Computed values

| formula | space group | system | functional | remark | result | measured |
|---|---|---|---|---|---|---|
| Mo2 W1 | P-1 | -1.5% biaxial strain in the (010) plane | DFT (r2SCAN) | without LO-TO splitting | highest-frequency Γ mode without LO–TO splitting 273 cm-1 | - |
| ordered Ge0.5Sn0.5S1.5Se0.5 | Pm | - | HSE06+D3(BJ) | - | calculated energy band gap 1.10 eV | - |
| Ac2O3 | P-3m1 | at 4 GPa | r2SCAN+rVV10 | - | cell volume per atom 17.5 Å3/atom | Ac2O3 (P-3m1) at ambient pressure: volume 18.16 Å³/atom (diffraction) |
| Cu1 Rh1 W2 | Pmm2 | - | DFT (PBEsol) | - | ρ(300 K) 22.1 micro-ohm cm | - |
| Ba1 Ca2 O3 | Immm | - | AM05 | without LO-TO splitting | highest-frequency Γ mode without LO–TO splitting 391 cm-1 | - |
| TiGaSi | Cmcm | at 3 GPa | hybrid DFT (HSE06) | - | calculated energy band gap 0.00 eV | - |
| Ag1 Ga1 In1 Mg1 | Cm | - | MACE-MPA-0 (machine-learned potential) | - | G_Hill 10.78 GPa; Young's modulus (Voigt–Reuss–Hill average) 29.98 GPa; elastic stiffness c11 64.80 GPa; elastic stiffness c12 46.51 GPa; elastic stiffness c13 32.09 GPa; elastic stiffness c33 62.93 GPa | - |
| Ag2 Ba3 Cu1 O6 | C2/m | - | DFT (r2SCAN) | - | cell volume per atom 16.2 Å3/atom | - |